DFT results

When CaMgZnAs2 (P3m1) is calculated with DFT-HSE06, the net magnetization is 0.0 μ_B/atom.
Experimentally, AgNbO3 (Pbcm) has a volume of 12.15 Å³/atom (292 K, diffraction). When AgNbO₃ (silver niobium oxide) (No. 161) is calculated with DFT-PBEsol, the V/N is 12 Å3/atom.
When Ba₃Th₂Ge₃ (barium thorium germanide) (No. 193) is calculated with r2SCAN+rVV10 (remark: the magnetic order is undecided), the maximum magnetic moment on an individual atom is 0.09 μ_B, the saturation magnetic polarisation Js is 0.06 T and the magnitude of the spin polarization at the Fermi level is 28 %.
We ran DFT-r2SCAN on an interstitial O atom in Sc₃Ti₃N₅ (scandium titanium nitride) (No. 12) and found that its change in total magnetic moment of the cell on adding one O atom is 0.00 μ_B.
Experimentally, CuNb2O6 (phase not stated) has a band gap of 1.9 eV. When CuNb2O6 (P21/c) is calculated with DFT-HSE06, the theoretical bandgap is 3.7 eV.
Experimentally, Zr3Si2 (P4/mbm) has a density of 5.9 g/cm³ (tetragonal, theoretical density). When Zr3Si2 (P4/mbm) is calculated with DFT (LDA), the calculated density is 6.15 g/cm³, the signed distance to the hull of all other phases (positive above) is -35 meV/atom and the DOS at the Fermi level is 0.79 per eV per atom.
We ran DFT-r2SCAN on Zr₈CN₂ (No. 12) and found that its V/N is 18 Å3/atom.
We ran DFT-HSE06 on Na₄Li₃Ba₈AgTe₈F₈ (No. 111) and found that its theoretical Eg^SOC is 3.07 eV.
We ran DFT-r2SCAN on K₂NaLiMo₆Se₈ (No. 2) and found that its theoretical min. direct gap is 1.08 eV.
We ran DFT-HSE06 on BaLaFeHfO₆ (No. 7) and found that its maximum magnetic moment on an individual atom is 3.98 μ_B, its saturation magnetic polarisation Js is 0.00 T and its energy of the lowest non-ferromagnetic order relative to the ferromagnetic state is -167 meV per magnetic atom.
We ran DFT-HSE06 on Y₂Se₃ (yttrium selenide) (No. 12) and found that its theoretical min. direct gap is 2.53 eV.
We ran r2SCAN+U ΔSCF, scaled to measurement on Lu₂SCl₄ (No. 52) and found that its estimated E_abs (Ce³⁺, lowest 4f→5d) is 3.37 eV.